Experimentally, KNbO3 (P4mm) has a volume of 12.98 Å³/atom (diffraction).
Q: What does DFT-LDA give for rhombohedral potassium niobate?
A: The atomic volume is 13 Å³ per atom.

Experiment gives Na2Te (Fm-3m) a volume of 32.42 Å³/atom (diffraction).
Q: What does r²SCAN+rVV10 give for sodium telluride (Na2Te) (space group Fm-3m)?
A: The atomic volume is 32 Å³ per atom.

Q: What does PET-OMat-S (machine-learned potential) give for CoSi (space group P4/mmm)?
A: The atomic volume is 11 Å³ per atom.

Q: What does DFT-LDA give for manganese(II) chloride (MnCl2) (space group C2/m) (biaxially strained by +1.2% in the (001) plane)?
A: The atomic volume is 21 Å³ per atom.

Q: What does DFT (PBE) give for ordered HfSn0.5Ge0.5O4 (space group Immm)?
A: The atomic volume is 12 Å³ per atom.

Task: estimate the PET-MAD-S 1.6+D3(BJ) (machine-learned potential) result for ordered Ga0.2Al0.8As (space group Imm2).
Answer: atomic volume 23 Å³ per atom

Measurements on unstrained FeNbO4 (P2/c) find a volume of 10.82 Å³/atom (diffraction).
Task: estimate the CHGNet 0.3.0 (machine-learned potential) result for FeNbO4 (space group Cmmm) (+1% biaxial strain in the (001) plane) (remark: not the ground state).
Answer: atomic volume 12 Å³ per atom

Task: estimate the SevenNet-l3i5 (machine-learned potential) result for RuCo2Ni2Si10 (space group R-3m) (biaxially strained by -2% in the (0001) plane).
Answer: atomic volume 13 Å³ per atom